DFT results

With r2SCAN+D3(BJ), we obtain for In5P4Sb [Cm] an E_form of -0.3 eV atom⁻¹.
Calculations on Rh4Fe [I4/m] with MACE-MPA-0 (machine-learned potential) (remark: not the ground state) yield an elastic modulus C44 of 168.1 GPa, a Poisson's ratio (Voigt–Reuss–Hill average) of 0.277, a polycrystalline longitudinal sound velocity of 6.134 km s⁻¹, an isotropic aggregate VS of 3.407 km s⁻¹ and a ΘD (elastic) of 470.6 K.
Calculations on RbLaTl2I6 [R3] with MS1 yield an E_form of -1.3 eV atom⁻¹.
With r2SCAN, we obtain for Mg2Cd3Se5 [R-3m] (+1.8% shear strain between [1-100] and [11-20]) a frequency of the lowest Γ-point optical mode (negative values denote imaginary frequencies) of 39.77 cm^-1.
With HSE06, we obtain for CuNi2Co3 [P4/mmm] (on the lattice of PtNi2Co3) (remark: doubtful: the cell isn't fully relaxed) a net magnetization of 1.3 μ_B/atom.
Calculations on Pd3Pt [I4/mmm] with PBEsol yield a phonon-induced electrical resistivity parallel to the basal plane at room temperature of 10.57 uOhm cm, a phonon-limited electrical resistivity ρc at room temperature of 13.04 uOhm cm, an electron-phonon coupling constant λ of 0.395 and an electron mean free path at room temperature of 5.551 nm.
Calculations on HfRuRhIn [F-43m] with r2SCAN yield an E_form of -0.7 eV atom⁻¹.
Calculations on Zr2Ir3Ga2 [R-3m] with PBEsol yield an E_form of -0.7 eV atom⁻¹.
With HISS, we obtain for HfMo3C4 [Cmmm] an average DOS within approximately ±0.2 eV of the Fermi level of 0.384 states/eV per atom, an arithmetic mean of the Voigt and Reuss shear moduli of 224.3 GPa, a polycrystalline Young's modulus (Hill) of 557.0 GPa, a Poisson's ratio (Voigt–Reuss–Hill average) of 0.241, a polycrystalline longitudinal sound velocity of 8.036 km s⁻¹ and an isotropic aggregate VS of 4.692 km s⁻¹.
Calculations on Cu3AgCl4 [I-42m] (-0.8% biaxial strain in the (001) plane) with PBEsol (remark: without LO-TO splitting) yield a highest optical phonon frequency at Γ of 253 cm^-1.
With HSE06, we obtain for In3AlN3As [Pmm2] a V/N of 17 Å^3/atom.
Calculations on In2Ga3AlAs6 [P-4m2] with r2SCAN yield an E_form of -0.4 eV atom⁻¹.
Calculations on PdNiCuAl [I-4m2] with rMS-RPBEl yield an E_form of -0.5 eV atom⁻¹.
Calculations on Tl2CdZnF6 [Fm-3m] with HSE06 yield a V/N of 16 Å^3/atom.
With PBEsol, we obtain for CrSnO4 [Cmmm] a V/N of 11 Å^3/atom.
Calculations on Sc2AlN [P63/mmc] with HSE06 yield a B0 of 116 GPa.
With HSE06, we obtain for Cd3ZnSe4 [R3m] an E_form of -0.8 eV atom⁻¹.
Calculations on SbNO [I212121] with PBEsol (remark: doubtful: two programs disagree under PBEsol) yield an isotropically averaged linear thermal expansion coefficient (TEC) at room temperature of 1.161 ×10⁻⁶ K⁻¹.
With PBEsol, we obtain for KBiZr2O6 [P4mm] (on the lattice of KBiTi2O6) (remark: without LO-TO splitting) a highest optical phonon frequency at Γ of 945 cm^-1.
With PET-OMat-S (machine-learned potential), we obtain for TlFeB2O6 [R-3] (remark: not the ground state) an elastic modulus C44 of 48.93 GPa, a Poisson's ratio (Voigt–Reuss–Hill average) of 0.305, a polycrystalline longitudinal sound velocity of 6.059 km s⁻¹, an isotropic aggregate VS of 3.207 km s⁻¹ and a ΘD (elastic) of 486.1 K.
In the lab, unstrained Si3N4 (P63/m) shows a highest zone-centre phonon of 1047 cm⁻¹ (Raman). Calculations on β-Si3N4 (+1.12% shear strain between [0001] and [11-20]) with PET-OMAD-S (machine-learned potential) (remark: without LO-TO splitting) yield a highest optical phonon frequency at Γ of 1027 cm^-1.
When unstrained PbO (P4/nmm) is measured, the volume is 19.64 Å³/atom (diffraction). Calculations on PbO [Imm2] (+0.8% biaxial strain in the (001) plane) with PBEsol yield a V/N of 19 Å^3/atom.
Calculations on Hf3Bi [Pm-3n] (on the lattice of Nb3Bi) with r2SCAN+rVV10 yield an average DOS within approximately ±0.2 eV of the Fermi level of 1.016 states/eV per atom.
Calculations on Rh2In3 [P-3m1] (at 16 GPa) with LDA yield an average DOS within approximately ±0.2 eV of the Fermi level of 0.588 states/eV per atom.
Calculations on Ga2AsSb [P3m1] (at 8 GPa) with r2SCAN yield a lattice constant a of 4.017 angstrom, a lattice constant c of 13.29 angstrom, a density of 6.010 g/cm3, a mean nearest-neighbor separation of 2.442 angstrom, a minimum distance from Sb to its nearest neighbors of 2.512 angstrom and a longest Sb–X distance (X = first-shell neighbor) of 2.567 angstrom.
With PBEsol, we obtain for Cu2Au [Cmcm] an average DOS within approximately ±0.2 eV of the Fermi level of 0.321 states/eV per atom, an isotropically averaged Drude plasma energy of 7.909 eV and a product of resistivity and electron mean free path, averaged over directions of 8.086 10⁻¹⁶ Ω m².
Calculations on ZrTiPd [P4/nmm] (+1.6% biaxial strain in the (001) plane, other dimensions held) with PBEsol+SOC yield an average DOS within approximately ±0.2 eV of the Fermi level of 0.870 states/eV per atom.
Experimentally, NbZn3 (Pm-3m) has a volume of 15.22 Å³/atom (diffraction). Calculations on L12 NbZn3 with PBEsol yield a V/N of 15 Å^3/atom.
With SevenNet-l3i5 (machine-learned potential), we obtain for KGaGeSeS3 [P1] a V/N of 29 Å^3/atom.
With r2SCAN, we obtain for LaPdSi [P-6m2] (+2.4% uniaxial strain along [1-100], other dimensions held) a calculated energy band gap of 0.0 eV.
Calculations on MgBeSi2As4 [I-4] with r2SCAN yield a harmonic mean of the directional hole effective masses of 0.271 mₑ.
Calculations on AlPdAu6 [I4/mmm] (on the lattice of MgPdAu6) with PBEsol yield an average DOS within approximately ±0.2 eV of the Fermi level of 0.301 states/eV per atom.